DFT results

compound & symmetry & case & functional & remark & result & experiment \\
\hline
CdCu2GeSe2S2 & Fmm2 & 1 + 1 superlattice & PBEsol & - & V/N 21.0 Å³/atom & - \\
Fe3Co3Ni2 & P2/m & 1 + 1 superlattice & EAM (force field) & - & VRH shear modulus G 51.26 GPa; VRH-averaged elastic modulus E 138.1 GPa; isotropic Poisson ratio (VRH) 0.347; polycrystalline longitudinal sound velocity 5.072 km/s; transverse acoustic velocity v_T in polycrystalline form 2.454 km/s; elastic Debye temperature θ_D 366.4 K & - \\
SnSeS & P3m1 & 2 + 2 superlattice & revM11 & - & calculated E_gap 5.79 eV & SnSeS (alloy, P-3m1): band gap 1.59 eV (nanostructure, diffuse reflectance) \\
ZnCo4Fe2Si & P4/nmm & 2 + 2 superlattice & r²SCAN & - & incompressibility 208 GPa & - \\
Sr2H2O2ClBr & P3m1 & - & PBEsol & - & hole eff. mass (directional harmonic avg.) 1.322 m_e; VRH shear modulus G 15.44 GPa; VRH-averaged elastic modulus E 40.89 GPa; elastic modulus C11 67.84 GPa; elastic modulus C12 31.75 GPa; elastic modulus C13 21.99 GPa & - \\
Ir4Co3Ni3 & Pmmn & 2 + 2 superlattice & MGGAC & doubtful & total magnetic moment per atom 1.09 μB per atom & - \\
Ta2LuYS8 & P2/m & 2 + 2 superlattice & HSE06+D3 & - & average bond length from Y to its 6 closest atoms 2.677 Å; average bond length from Lu to its 6 closest atoms 2.653 Å & - \\
SnZnTi6 & P4/mmm & 1 + 1 superlattice & r²SCAN & - & density of states within about 0.4 eV of the Fermi energy 1.196 states/eV per atom & - \\
PbZrCaBaO6 & C2/m & 2 + 2 superlattice & r²SCAN+rVV10 & doubtful: it includes the strain energy of another functional's geometry & formation energy -2.85 eV atom⁻¹ & - \\
TiZrSi & P4/nmm & 1 + 1 superlattice & LDA & - & V/N 16.9 Å³/atom & - \\
Ac2H2ClFI2 & R3m & 1 + 1 superlattice & HSE03 & - & calculated E_gap 3.55 eV & - \\
PtCsFrH2 & P4/nmm & 4 + 4 superlattice & PBEsol & - & formation energy -0.27 eV atom⁻¹ & - \\
MgCaSbH & P-6m2 & - & r²SCAN & - & hole eff. mass (directional harmonic avg.) 0.320 m_e & - \\
GaAlPtNiZr8 & P422 & 1 + 1 superlattice & PBEsol & - & density of states within about 0.4 eV of the Fermi energy 1.240 states/eV per atom & - \\
Mg2GeSiN4 & I-4 & - & WC & doubtful & hole eff. mass (directional harmonic avg.) 1.425 m_e & - \\
AuSn & P6/mmm & 4 + 4 superlattice & r²SCAN & - & density of states within about 0.4 eV of the Fermi energy 0.360 states/eV per atom & - \\